Computed values

[mTASK] YBiO4 (P2/c), (001) surface, 5.4 Å film: ionization potential = 7.36 eV
[r2SCAN+SOC] MoW₂Ta(110) surface (Fm3̄m, cubic), thickness t = 6.7 Å: density of states within about 0.2 eV of the Fermi level = 0.944 states/eV per atom
[PET-OMAD-S+D3(BJ) (machine-learned potential)] BiSn₂SbSe₅ (Cm, monoclinic): formation energy = -0.34 eV per atom
[DFT-HSE06] CdBa, slab model of the (110) surface, ≈9-Å-thick layer: work function = 2.51 eV
[MACE-MPA-0 (machine-learned potential)] Ga₂In₅AsSb₆ (Cm, monoclinic), neutral missing gallium atom (next to 4 Sb), 42-atom supercell, elemental reference states: formation energy = 1.59 eV
[AM05] Al₃Co₂RhHf₃ (P31m, trigonal): density of states within about 0.4 eV of the Fermi level = 0.675 states/eV per atom
[DFT-HSE06] PdCsBr₃(110) surface (C2/c, monoclinic), thickness t = 12.7 Å: calculated band gap = 2.41 eV
[MS1] Zn2OSe (I-42d), As substituting for Se, 1 in 8: net spin moment of the cell = 1 μB, largest spin moment on one atom = 0.247 μB
[DFT-PBEsol] FeWV₂ (Fm3̄m, cubic): density of states within about 0.2 eV of the Fermi level = 0.610 states/eV per atom, mean Fermi velocity = 2.534 10⁵ m/s, shear modulus (Hill average) = 120.1 GPa, Young's modulus (Hill average) = 311.6 GPa, elastic constant C11 = 470.7 GPa, elastic constant C12 = 149.1 GPa
[DFT-r2SCAN] Co₇AlSi₈ (P1, triclinic), closely spaced dopants: interaction energy of the pair (negative for attraction) = 0.151 eV
[WC] NbTaZnN₄ (Imma, orthorhombic) (remark: doubtful: the cell and its end members may not have kept one structure): energy of mixing from ZnTa2N4 and ZnNb2N4 in the Fd-3m structure = 0.879 meV/atom
[DFT-r2SCAN] TiHf₄N₄ (I4/m, tetragonal): volume = 12.4 Å³ per atom
[DFT-PBEsol] HgCa₂O₃ (Immm, orthorhombic): volume = 13.7 Å³ per atom
[DFT-r2SCAN] Pt₃Zr₅ (P4̄m2, tetragonal): calculated band gap = 0.00 eV [lab value: Pt3Zr5 (P63/mcm): band gap 0 eV (a metal, no gap)]
[DFT-r2SCAN] In₃Te (Pnma, orthorhombic) (remark: doubtful): volume = 29.2 Å³ per atom
[MS-PBEl] Rh₂Ru(112̄0) surface (P3̄m1, trigonal), thickness t = 5.3 Å (remark: doubtful: it includes the strain energy of another functional's geometry): surface energy = 2.91 J/m²